Computed values

vdW-DF3-opt2 gives half-Heusler NiDySb a mean atomic volume of 20.8 Å3/atom. Measurements on it find a volume of 20.92 Å³/atom (diffraction).